First-principles data

- Ge5 Si1 Sn4 in No. 44, +3% equibiaxial strain in (001): DFT (PBE) V/N 29.3 Å³/atom
- ZrTiO4 in Pmmm, +1% uniaxial strain along [001]: PET-MAD-S 1.6 (machine-learned potential) V/N 11.8 Å³/atom
- Ca2HfZrO6 in I4/m: DFT (PBEsol) V/N 12.9 Å³/atom
- Ga3 In1 Se2 Te2 in No. 156, -2% [0001] uniaxial strain: PBE+D3(BJ) V/N 27.9 Å³/atom
- BaSb2 in P21/m, -1.5% uniaxial strain along [010]: PET-MAD-S 1.6 (machine-learned potential) V/N 36.0 Å³/atom
- Mn1 Pt1 Te2 in No. 164: SevenNet-l3i5 (machine-learned potential) V/N 22.5 Å³/atom
- 24R-SiC in No. 160, at p = 6 GPa: Vashishta (force field) V/N 10.1 Å³/atom; vs experiment: SiC (24-layer polytype, R3m) at ambient pressure: volume = 10.37 Å³/atom (diffraction)
- CuAl2-type Ta<sub>2</sub>Ni in No. 140: SevenNet-0 (machine-learned potential) V/N 15.8 Å³/atom; vs experiment: volume = 15.69 Å³/atom (diffraction)
- IrRh in P4/mmm, -1.5% biaxial strain in the (001) plane: DFT (PBE) V/N 14.0 Å³/atom
- V4Ni8CuB2 in I-42m: DFT (PBE) V/N 11.4 Å³/atom
- C1 Ge1 Hf1 Sn1 in No. 160, at p = 3 GPa: DFT (PBEsol) V/N 19.9 Å³/atom
- Sb2 Se3 in No. 62, -1.5% [001] uniaxial strain: PET-OMat-S+D3(BJ) (machine-learned potential) V/N 26.2 Å³/atom; vs experiment: unstrained Sb2 Se3 (Pnma): volume = 26.92 Å³/atom (diffraction)
- GaScN2 in P-4m2: MACE-MPA-0 (machine-learned potential) V/N 13.1 Å³/atom
- Cu1 Ni1 in No. 164: DFT (PBEsol) V/N 10.8 Å³/atom
- Hg1 N2 Ti2 in No. 99: PET-OMAD-S (machine-learned potential) V/N 15.9 Å³/atom
- Bi1 Ca3 Cl3 in No. 221: PET-OMat-S+D3(BJ) (machine-learned potential) V/N 30.4 Å³/atom
- Hf1 S8 Ta2 Zr1 in No. 10, -1% [010] uniaxial strain: PBE+D3(BJ) V/N 19.7 Å³/atom
- AuAgIn2Sn6 in C2: PET-OMat-S (machine-learned potential) V/N 26.3 Å³/atom
- TiTa2NbO8 in Immm, +3% uniaxial strain along [100]: PET-OMat-S (machine-learned potential) V/N 12.0 Å³/atom
- GeSi7 in P-4m2: DFT (r2SCAN) V/N 20.4 Å³/atom
- Ca1 O9 Sr2 Zr3 in No. 123, at p = 4.5 GPa: rigid-ion Morse (force field) V/N 13.9 Å³/atom
- Ge1 Si1 in No. 156: DFT (PBE) V/N 22.0 Å³/atom
- Cd1 S3 Se1 Zn3 in No. 8, -0.8% equibiaxial strain in (001): DFT (LDA) V/N 20.4 Å³/atom
- As3 B1 Ga1 In1 in No. 156: SevenNet-0 (machine-learned potential) V/N 21.8 Å³/atom